* orthorhombic Ca2PN3 [Cmce]: r2SCAN+U+rVV10 density 3.41 g/cm³, energy above competing phases -238 meV/atom
* Cu2MgSiSe2S2 [C2]: DFT (r2SCAN) static dielectric constant 8.8
* rhombohedral In6TeO12 [R-3]: the Bethe-Salpeter equation (on r2SCAN's bands) binding energy of the lowest singlet exciton by the Bethe-Salpeter equation 0.178 eV, separation of the lowest singlet from the first that isn't dark 0.000 meV
* orthorhombic Y4Sb3Se [Cmmm]: r2SCAN, from the Fermi surface mean plasma frequency 3.57 eV
* tetragonal ordered CaTe0.8Se0.2 [I-4m2]: HSEsol calculated band gap 3.12 eV
* Na2WO4 [Fd-3m]: r2SCANh, of the electrons alone, at long wavelengths birefringence 0.000, refractive index 1.638 [expt.: refractive index = 1.679 (powder, at 589 nm, grain immersion)]
* defect chalcopyrite zinc aluminum telluride: DFT (r2SCAN) lattice thermal conductivity along a at 300 K by the Boltzmann equation in r2SCAN 6.01 W/(m K), lattice thermal conductivity along b at 300 K by the Boltzmann equation in r2SCAN 6.01 W/(m K), lattice thermal conductivity along c at 300 K by the Boltzmann equation in r2SCAN 6.60 W/(m K), free path beyond which half of the heat is carried at 300 K by the Boltzmann equation in r2SCAN 100.2 nm, mean lattice thermal conductivity with one isotope of each element at 300 K by the Boltzmann equation in r2SCAN 6.41 W/(m K), share of the heat-carrying phonons' scattering that is by four-phonon collisions at 300 K by the Boltzmann equation in r2SCAN 7.9 %
* monoclinic ThTe2I2 [C2/m]: r2SCAN with independent particles and HSE06's gap, at long wavelengths long-wave birefringence by independent particles 0.658, long-wave refractive index by independent particles 2.66
* tetragonal Sc5Ga2Bi [I4/mcm]: DFT (r2SCAN) bulk modulus 74 GPa
* Hf2AsO2 [I4/mmm]: DFT (r2SCAN) shear modulus 82 GPa, Young's modulus 213 GPa
* trigonal Cd3Te2S [P3m1]: r2SCAN+rVV10 lattice thermal conductivity in its best direction at 300 K by the Boltzmann equation in r2SCAN 3.24 W/(m K)
* rhombohedral Mn2InCr3Se8 [R-3m]: DFT (r2SCAN) formation energy -0.85 eV per atom
* orthorhombic CaNb2O4 [Pbcm]: PBE0 electronic permittivity 7.58, lowest optical vibration at Γ 47 cm⁻¹, highest vibration at Γ, with the longitudinal shift 737 cm⁻¹
* Cs2LiAlCl6 [P-3m1]: r2SCAN+rVV10 formation energy -2.19 eV per atom
* ScNi2Si3 [I4/mmm]: DFT-PBEsol shear modulus 77 GPa, Young's modulus 197 GPa
* ilmenite zinc tin trioxide, temperature: 300, mass of: Zn, mass: 45.0: Boltzmann equation in the hybrid HSE06, with Zn's mass set to 45 share of the lattice thermal conductivity that is tunnelling between modes at 300 K by the Boltzmann equation in HSE06, with one element's mass changed 5.47 %, share of the heat-carrying phonons' scattering that is by four-phonon collisions at 300 K by the Boltzmann equation in HSE06, with one element's mass changed 12.8 %, free path beyond which half of the heat is carried at 300 K by the Boltzmann equation in HSE06, with one element's mass changed 41.1 nm, lattice thermal conductivity along a at 300 K by the Boltzmann equation in HSE06, with one element's mass changed 7.71 W/(m K), lattice thermal conductivity along b at 300 K by the Boltzmann equation in HSE06, with one element's mass changed 7.71 W/(m K), lattice thermal conductivity along c at 300 K by the Boltzmann equation in HSE06, with one element's mass changed 5.47 W/(m K)
* cubic PdSb2 (palladium diantimonide) [Pa-3]: DFT (r2SCAN) bulk modulus 96 GPa
* orthorhombic La3Al11 [Immm]: r2SCAN, Reuss's bound at 300 K Reuss bulk modulus at 300 K by r2SCAN 69.5 GPa
* monoclinic NaCuNiSnO4 [P2/m]: DFT (r2SCAN) volume 11.6 Å³ per atom
* hexagonal Ti2TaAlC2 [P6_3/mmc]: DFT (r2SCAN) product of λ and the phonons' mean square energy in r2SCAN 432 meV², logarithmic mean energy of the phonons that couple in r2SCAN 30.9 meV
* hexagonal ordered Hf0.75Zr0.25 [P6_3/mmc]: DFT (r2SCAN) shear modulus 56 GPa, Young's modulus 143 GPa
* tetragonal MgAs2 [I4_122]: DFT (r2SCAN) shear modulus 20 GPa, Young's modulus 53 GPa
* cubic KHg12 [Im-3]: DFT (r2SCAN) calculated band gap 0.00 eV
* rhombohedral Li2SrCu2P2 [R-3m]: DFT (r2SCAN) volume 16.3 Å³ per atom
* hexagonal Hf9Re4As [P6_3/mmc]: DFT (r2SCAN) net magnetic moment 0.00 μB per atom
* cubic CdO (cadmium monoxide) [Fm-3m]: hybrid DFT (HSE06) calculated least direct gap 2.27 eV [expt.: smallest direct gap = 2.29 eV (polycrystal, Burstein-shifted, degenerate n-type, 0.9-1.6e20 electrons per cm3, photocurrent quantum-yield spectra)]
* NaLaTiO4 [P4/nmm]: r2SCAN+U density 4.90 g/cm³
* tetragonal Ba2CaWO6 (barium calcium tungsten oxide) [I4/m]: DFT (r2SCAN) density 6.66 g/cm³, energy above competing phases -70 meV/atom, cohesive energy 6.18 eV/atom
* rhombohedral LiGe3SbTe5 [R3m], temperature: 600, bands: hse06, carriers: holes, doping: 19: strained cells' stresses (r2SCAN+rVV10) longitudinal modulus, as AMSET was given it 66 GPa
* tetragonal palladium monosulfide: DFT (r2SCAN) density 6.61 g/cm³, energy above competing phases -128 meV/atom, cohesive energy 3.99 eV/atom [expt.: density = 6.7 g/cm³ (tetragonal, 298 K), cohesive energy = 724 kJ/mol (heats of formation)]
* cubic Mg16InAl12 [I-43m]: DFT-PBEsol phonon-limited resistivity at 300 K along the best direction 16.84 μΩ cm, ratio of the highest to the lowest resistivity by direction 1.00, phonon-limited resistivity at 77 K by Ziman's formula 2.26 μΩ cm, rise of the phonon-limited resistivity with temperature at 300 K 0.376 % per K, Drude lifetime of the electrons at 300 K 15.4 fs, plasma energy in PBEsol 4.35 eV
* LiBi3O6 [R3]: r2SCANh, of the electrons alone, at long wavelengths birefringence 0.071, refractive index 2.247